Computed values

r2SCAN gives Ac2O2S (I4/mmm) a calculated least direct gap of 3.53 eV.
r2SCAN predicts that Cs2NaAl3F12 (R-3m) has a density of 3.82 g/cm³, an energy above competing phases of -28 meV/atom and a cohesive energy of 4.99 eV/atom.
r2SCAN predicts that ZrRhSb (F-43m) has a density of 8.41 g/cm³, an energy above competing phases of -315 meV/atom and a cohesive energy of 5.70 eV/atom.
r²SCAN+rVV10 gives Ru2FeAl (Fm-3m) a net magnetic moment of 0.0 μB/atom.
the learned potential PET-MAD, at its own relaxed structure and not DFT's gives Ba5Cu2B2O10 (P1) a volume in a learned potential, at its own relaxed structure of 18.16 Å³ per atom, a formation energy in a learned potential, at its own relaxed structures of -2.436 eV per atom and an energy above rivals in a learned potential, at its own relaxed structures of 122 meV per atom.
PBE predicts that AgCr2Se3Br (R-3m) has a largest atomic moment of 2.90 μB, a magnetisation of 0.44 T, a size of the spin polarisation at Fermi level of 98 % and a lead of parallel spins over the best other order of 22 meV per magnetic atom.
r2SCAN predicts that beryllium sulphate (Pc) has a net magnetic moment of 0.0 μB/atom.
r2SCAN gives barium magnesium carbonate (R-3) a formation energy of -2.3 eV/atom. Experimentally, BaMg(CO3)2 (R-3c) has a formation enthalpy of -2351 kJ/mol (298.15 K, temperature dependence of the solubility product).
HSE06 gives Mg5Si2Te (P4/nmm) a calculated least direct gap of 0.93 eV.
r²SCAN+rVV10 gives molybdenum ditelluride (P6_3/mmc) a volume of 27 Å³/atom.
r2SCAN predicts that tetragonal calcium titanium oxide (I4/mcm) has a volume of 11 Å³/atom. As measured, it has a volume of 11.76 Å³/atom (298 K, diffraction).
r²SCAN+rVV10 predicts that LuSI (Pmmn) has a density of 5.75 g/cm³, an energy above competing phases of -18 meV/atom and a cohesive energy of 5.04 eV/atom. In experiments on LuSI (hexagonal), the density is 5.7 g/cm³ (X-ray density).
r²SCAN+U gives Ag3NiCl8 (P-3) a density of 3.81 g/cm³ and an energy above competing phases of 27 meV/atom.
HSE06 gives Ca2CuZn2As3 (P6_3/mmc) a calculated band gap of 0.8 eV.
r²SCAN+rVV10 gives K2ThCl6 (I4/m) a density of 3.16 g/cm³, an energy above competing phases of 25 meV/atom and a cohesive energy of 4.23 eV/atom.
PBE predicts that Na2Hg2MnS4 (P42/n) has a net magnetic moment of 0.0 μB/atom.
HSE06 predicts that SrHfO3 (Pnma) has a calculated least direct gap of 5.86 eV. As measured, SrHfO3 (Pnma) has a band gap of 6.1 eV (film, spectroscopic ellipsometry).
r2SCAN predicts that ZnMnCrO4 (C2221) has a net magnetic moment of 0.0 μB/atom.
an optimally tuned hybrid with spin-orbit coupling gives Cs3Ag3Bi2 (R-3m) a calculated band gap of 1.6 eV.
r2SCAN gives ZrIr2Sn2Sb (P3m1) a density of 10.83 g/cm³, an energy above competing phases of 26 meV/atom, a cohesive energy of 5.51 eV/atom and a states at Fermi level of 0.23 per eV per atom.
r2SCAN predicts that magnesium cobalt hydride (P4/nmm) has a net magnetic moment of 0.0 μB/atom.
r2SCAN gives MnCo2 (Cmmm) a density of 8.22 g/cm³, a cohesive energy of 4.38 eV/atom and a states at Fermi level of 0.24 per eV per atom.
PBE gives RbZn2Sb2 (I4/mmm) a volume of 30 Å³/atom.
r2SCAN predicts that Ta2Os2Ga (R-3m) has a formation energy of -0.2 eV/atom.